Calculated properties

formula	symmetry	theory	result	measured
Mo1 Nb1	Cmmm	MACE-MPA-0 (machine-learned potential)	formation energy -0.1 eV per atom	-
Pt2 Sn3	P2_1/m	PBEsol	average volume per atom 22 Å³ per atom	Pt2 Sn3 (P63/mmc): volume 21.08 Å³/atom (diffraction)